Simulation summary

## KMgP in P4/nmm, neutral vacant Mg site, 24 atoms per supercell
DFT-HSE06 results
remark: doubtful: the moment doesn't fit the electron count, so bands are partly filled on this k-mesh
computed widest gap near the Fermi level: 1.557 eV
computed gap between filled and empty levels: 0.000 eV
net spin moment of the cell: 1.751 μB
largest spin moment on one atom: 0.259 μB

## NiO in Fm-3m
DFT-PBEsol results
remark: doubtful
density of states within about 0.4 eV of the Fermi level: 0.948 states/eV per atom

## 3R-GaSe, two-dimensional structure, 1-layer slab
PBE0@PBE results
computed smallest direct gap: 3.699 eV
experiment: GaSe (R3m): band gap = 3.5 eV (film, doped, 1 layer, 77 K, Scanning tunnelling spectroscopy)

## Pb3Se2Te in P21/m
DFT-PBEsol results
formation energy: -0.5 eV/atom

## CsSrBrCl2 in P4mm
DFT-PBEsol results
shear modulus (Hill average): 8.34 GPa
Young's modulus (Hill average): 21.85 GPa
highest zone-centre vibration of the computed cell: 238.3 cm⁻¹
Poisson's ratio (Hill average): 0.310
longitudinal speed of sound in a polycrystal: 3.043 km/s
transverse speed of sound in a polycrystal: 1.596 km/s

## ordered Ge1.5Sn0.5SiN4 in R-3m
DFT-PBE results
remark: doubtful
static dielectric constant: 17

## InSe in R3m, two-dimensional structure, 1-layer slab
HSE06@PBE results
electron affinity: 4.1 eV
experiment: InSe (layered, R3m): electron affinity = 4.45 eV (few layers)

## YSc2Ga2N5 in R-3m, neutral N vacancy (next to 3 Ga and 3 Sc), 30-atom cell, from the pure elements
SevenNet-0 (machine-learned potential) results
formation energy: 2.5 eV

## tetragonal SrTiO3 in I4/mcm
DFT-PBE results
remark: doubtful
hole mass (harmonic mean over directions): 1.233 m_e

## rock-salt HfC in Fm-3m, (001) surface, 7.0 Å film
PET-MAD-S 1.6 (machine-learned potential) results
surface energy: 1.9 J/m2
experiment: HfC (phase not stated): mean surface energy = 2.13 J/m² (1723 K, multiphase equilibrium)

## Be6Te5S in Cm
DFT-PBEsol results
remark: doubtful
mean electron effective mass: 0.34 m_e

## O3-NaCoO2 in R-3m, substitutional Cl on the O site, dopant: Cl, 25%
DFT-PBE results
remark: doubtful: the run may have ended in a false, metastable or unconverged electronic or spin state
lattice constant a: 3.164 Å
lattice constant c: 17.24 Å
mean distance from the doped site to its 3 nearest neighbours: 2.572 Å
change in volume per atom: 28.33 %

## gamma-TiAl in P4/mmm, (110) surface, 12.0 Å film
PET-MAD-S 1.6 (machine-learned potential) results
surface energy: 1.9 J/m2

## ZrP2O7 in Pa-3
DFT-PBEsol results
remark: doubtful: it includes the strain energy of another functional's geometry
formation energy: -2.7 eV/atom

## BeZn2SSe2(11-20) slab in P3m1, 5.7 Å thick film
DFT-PBEsol results
ionization energy: 5.9 eV

## ordered In0.8Ga0.2P0.6As0.4 in Cm, neutral Ga on the P site (site 2 of 3), 30 atoms per supercell
DFT-r2SCAN results
remark: doubtful: the moment doesn't fit the electron count, so bands are partly filled on this k-mesh
net spin moment of the cell: 1 μB
largest spin moment on one atom: 0.119 μB

## ordered In0.5Al0.5N in Pmc21, neutral vacant Al site, 32 atoms per supercell, pure elements as reference
DFT-PBE results
formation energy: 8.9 eV

## BaSi2 in P6/mmm
DFT-PBE results
density of states within about 0.2 eV of the Fermi level: 0.549 states/eV per atom

## ordered Sn0.5Ge0.5S0.75Te0.25 in Pm, two-dimensional structure, 1-layer slab
rev-vdW-DF2 results
mean electron effective mass: 0.23 m_e

## beta-Sb2O3
DFT-HSE06 results
computed smallest direct gap: 2.934 eV
experiment: optical gap = 3.3 eV (orthorhombic)

## cubic CaF2(111) slab, 9.4 Å thick film
DFT-PBE results
electron affinity: 1.4 eV

## CoMg2Zn2O5 in Imm2
DFT-PBE results
formation energy: -1.7 eV/atom

## rock-salt NaF, substitutional Cl on the F site, 1 out of 16
DFT-PBEsol results
lattice constant a: 4.708 Å
mean distance from the doped site to its 6 nearest neighbours: 2.529 Å
change in volume per atom: 5.275 %

## HfTi2N3 in P-3m1, (10-10) surface, 8.0 Å film
DFT-PBE results
surface energy: 2.5 J/m2

## FeB-type HfSi(001) slab, 13.0 Å thick film
DFT-r2SCAN results
work function: 4.1 eV

## alpha-GeTe, neutral vacant Ge site, 32-atom simulation cell, Ge-rich chemical potentials
DFT-r2SCAN results
remark: doubtful: it includes the strain energy of another functional's geometry
formation energy: 0.2 eV

## HfSnS4, substitutional Cl on the S site (next to 2 Hf and 1 Sn) in a sheet, dopant: Cl, 4.17%
DFT-PBE results
work function: 5.9 eV

## KGaF4 in I-4m2
DFT-r2SCAN results
computed widest gap near the Fermi level: 6.136 eV
computed gap between filled and empty levels: 6.136 eV

## CrB(001) slab in Cmcm, 5.8 Å thick film
DFT-PBEsol results
mean distance to the nearest neighbour: 1.927 Å
distance between the film's outermost nuclei: 4.354 Å
shortest distance between two atoms: 1.746 Å

## Bi4Sb2Te9 in C2/m
r2SCAN+D3(BJ) results
computed band gap: 0.6 eV

## TaNb2V3N6 in Amm2
r2SCAN+rVV10 results
remark: doubtful: it includes the strain energy of another functional's geometry
energy of mixing from TaNb5N6 and TaV5N6 in the P-62m structure: 28.74 meV/atom

## Ta3Ge4Si2(001) slab in C2, 6.7 Å thick film
DFT-r2SCAN results
work function: 4.3 eV